Calculated properties

HSE06+D3 run on CaClI (C2/m), at 1 GPa finished: average volume per atom = 33 Å³ per atom
r²SCAN+D4 run on CuAgGa2Br8 (C2) finished: ΔE_f = -1.0 eV per atom
GGA-PBEsol run on Fr2MoOCl5 (I4mm) finished: average volume per atom = 30 Å³ per atom
r²SCAN run on RbIBr2 (R-3m) finished: calculated density = 2.825 g/cm³, mean NN distance = 2.917 Å, a-axis lattice constant = 5.589 Å, lattice parameter c = 24.26 Å, mean Rb-site bond distance (CN = 6) = 3.485 Å [expt.: RbIBr2 (phase not stated): density 3.84 g/cm³]
LDA+SOC run on hexagonal Pd2Si finished: N(E) within ~0.2 eV of E_F = 0.214 states/eV per atom
r²SCAN run on Ba4Tl3InSb4 (Cm) finished: average volume per atom = 39 Å³ per atom
r²SCAN run on RbKNaSb (P6_3mc) (remark: without LO-TO splitting) finished: ω_max(Γ) = 147 cm-1
HSE run on InGa3Sb2As2 (Amm2) finished: transverse sound velocity v_t of the polycrystalline aggregate = 2.538 km s⁻¹, Debye temperature from elastic constants = 278.5 K
GGA-PBEsol run on Hf2ZrGa3Al6 (Fmmm), -0.8% (001) biaxial strain finished: minimum optical phonon frequency ω_min at the Γ point (imaginary modes negative) = 77.34 cm-1
LDA run on BiSbAs2 (R3m), uniaxial strain ∥ [1-100]: +1% finished: minimum optical phonon frequency ω_min at the Γ point (imaginary modes negative) = 50.49 cm-1
PET-OMAD-S (machine-learned potential) run on Ta6Zn2AlIn3 (I4mm) finished: shear modulus (VRH average) = 49.67 GPa, VRH Young's modulus = 135.1 GPa, c11 = 185.1 GPa, c12 = 170.3 GPa, c13 = 130.1 GPa, c33 = 209.8 GPa
HSE06+BSE run on Rb2TlSbO4 (Imm2), in the Rb2TlPO4 lattice finished: ground-state direct-exciton binding energy = 0.786 eV, energy of the first bright exciton = 3.257 eV, n at 589 nm including e–h interaction = 2.216
HSE run on Pb3ZnSTeSe2 (Amm2) finished: ΔE_f = -0.5 eV per atom
LDA run on Pt (Fm-3m) finished: average volume per atom = 15 Å³ per atom [expt.: volume 15.08 Å³/atom (diffraction)]
r²SCAN+D3(BJ) run on Ba2LaTaO6 (R-3) (remark: without LO-TO splitting) finished: ω_max(Γ) = 792 cm-1
r²SCAN-L run on Au6TaNbS8 (P-4m2) finished: average volume per atom = 27 Å³ per atom
GGA-PBEsol run on In3NAs2 (P3m1), +1% (10-10) biaxial strain finished: average volume per atom = 24 Å³ per atom
r²SCAN+D3(BJ) run on Sn2S3Te (Pm) finished: ΔE_f = -0.4 eV per atom
GGA-PBEsol run on CsMgAuSe2 (Cmme), in the CsMgAuTe2 lattice finished: calculated direct gap E_g,dir = 1.996 eV
PET-OMAD-S (machine-learned potential) run on CaScAu2Ga2 (P-3m1) (remark: without LO-TO splitting) finished: ω_max(Γ) = 218 cm-1
LDA run on α-BaZrP2O8 (C2/m) (remark: doubtful: it includes the strain energy of another functional's geometry) finished: ΔE_f = -3.1 eV per atom
GGA-PBEsol run on Ag3AsS4 (Pmn2_1) finished: average volume per atom = 22 Å³ per atom [expt.: volume 22.33 Å³/atom (diffraction)]
GGA-PBEsol run on Ga2Al3P3As2 (Imm2), at 3 GPa finished: average volume per atom = 21 Å³ per atom
vdW-DF2 run on SrCoAl6 (P4/mmm) finished: N(E) within ~0.2 eV of E_F = 0.442 states/eV per atom